First-principles data

Calculations on La3O7V2 (space group C2/m, No. 12) with r2SCAN yield a formation energy of -3.3 eV per atom.

With r2SCAN+rVV10, we obtain for MgPtTe (space group F-43m, No. 216) a volume of 21 Å³ per atom.

With r2SCAN, we obtain for Lu7NbSn16 (space group P-1, No. 2) a formation energy of -0.4 eV per atom.

With r2SCAN, we obtain for the (310) surface plane of As8Co4Zr7 (space group F-43m, No. 216) (spin-restricted) a surface energy of 1.6 J/m².

Calculations on CrF3O (space group P41, No. 76) with r2SCAN+U+rVV10 yield a volume of 11 Å³ per atom.

Calculations on Cu2MgZr2 (space group P4/mbm, No. 127) with PBEsol yield a formation energy of -0.1 eV per atom.

Calculations on ordered BiSbTe0.5Se2.5 (space group P2/m, No. 10) with r2SCAN+rVV10 yield a shear modulus of 20 GPa and a Young's modulus of 50 GPa.

With HSE06, we obtain for O5V2 (space group P-4m2, No. 115) a calculated band gap of 2.3 eV. In the lab, O5V2 (Pmmn) shows a band gap of 2.1 eV.

With PBEsol, we obtain for B8FNSc6 (space group P3m1, No. 156) a shear modulus of 138 GPa and a Young's modulus of 328 GPa.

Calculations on F16GeMoO2Si2Te3 (space group C2, No. 5) with r2SCAN yield an electronic permittivity by r2SCAN of 3.03.

With r2SCAN+rVV10, we obtain for InLaS2Se (space group Pnma, No. 62) a density of 5.39 g/cm³, an energy above competing phases of 53 meV/atom and a cohesive energy of 4.73 eV/atom.

Calculations on the (100) surface plane of GaO6Pr2Sc (space group P21/c, No. 14) with r2SCAN yield a surface energy of 1.4 J/m².

With r2SCAN+U, we obtain for CrMoO4 (space group I41md, No. 109) an overpotential of oxygen evolution of 0.32 V, a free energy of the step from OH to O of 1.55 eV, a free energy of adsorbed OH of 0.72 eV and a distance from 1.6 eV of the free energy of the step from OH to O of 0.05 eV.

With G0W0 from r2SCAN (with r2SCAN's spin-orbit coupling added), we obtain for S2Sn (space group I-42d, No. 122) a calculated least direct gap by G0W0 with spin-orbit coupling of 3.17 eV and a calculated excess of the least direct gap over the band gap by G0W0 with spin-orbit coupling of 0.00 eV.

Calculations on La2O2Te (space group I4/mmm, No. 139) with r2SCAN yield a volume of 22 Å³ per atom. As measured, it has a volume of 22.26 Å³/atom (diffraction).

Calculations on a copper interstitial defect in Cd2O4Pb (space group Pbam, No. 55) with r2SCAN yield a volume that one added Cu atom takes up of 21.0 Å³ and a change of the cell's net moment with one Cu atom added of 0.00 μB.